First-principles data

Mn6GeO8 (I-4) by r²SCAN+U → theoretical energy band gap 0.72 eV
YTi4N5 (#11) by r²SCAN → theoretical energy band gap 0.00 eV
Sc3VFe5 (#15) by r²SCAN → shear modulus 66 GPa, Young's modulus of elasticity 165 GPa
Cu3Fe3Se8 (#166) by r²SCAN → mass per unit volume 6.05 g/cc, cohesive energy 3.52 eV atom⁻¹, electronic density of states at the Fermi level N(EF) 0.71 per eV per atom
Al7B16 (P6/mmm), no spin by r²SCAN → mass per unit volume 3.03 g/cc, cohesive energy 5.46 eV atom⁻¹, electronic density of states at the Fermi level N(EF) 0.086 per eV per atom
Ag3VO4 (silver orthovanadate) (#148) by r²SCAN → atomic volume 13.9 A^3/atom; vs expt.: Ag3VO4 (C2/c): volume = 14.58 Å³/atom (100 K, diffraction)
Ti9Mo3Al4 (#221) by r²SCAN → E_form -0.32 eV atom⁻¹
CuFe2O2F4 (P42nm) by r²SCAN+U → mass per unit volume 4.71 g/cc, energy above the convex hull of competing phases 73 meV/atom
Sc2In (#194) by r²SCAN → E_form -0.48 eV atom⁻¹
YCrNbO7 (P21/c) by r²SCAN+rVV10 → mass per unit volume 3.90 g/cc, energy above the convex hull of competing phases 32 meV/atom, cohesive energy 6.26 eV atom⁻¹
CoGaNbS4 (#115) by r²SCAN+rVV10 → atomic volume 17.4 A^3/atom
CuTiO3 (Cc) by r²SCAN+U → maximum local magnetic moment 0.70 Bohr magnetons, net magnetization 0.00 T, lowest energy among non-FM spin configurations, referenced to FM -8 meV per magnetic atom
Na3VO4·3H2O (#146) by the RPA on the volume (on PBEsol's orbitals) → V0 (RPA) 9.47 A^3/atom
Ni2Pd3B (#212) by r²SCAN → mass per unit volume 9.96 g/cc, energy above the convex hull of competing phases 164 meV/atom, cohesive energy 4.67 eV atom⁻¹, electronic density of states at the Fermi level N(EF) 0.65 per eV per atom
GeSb2Se6 (#12) by r²SCAN+rVV10 → atomic volume 25.7 A^3/atom
Ba2MoSnAs4 (#2) by r²SCAN → mass per unit volume 5.57 g/cc, energy above the convex hull of competing phases 142 meV/atom, cohesive energy 3.75 eV atom⁻¹, electronic density of states at the Fermi level N(EF) 0.18 per eV per atom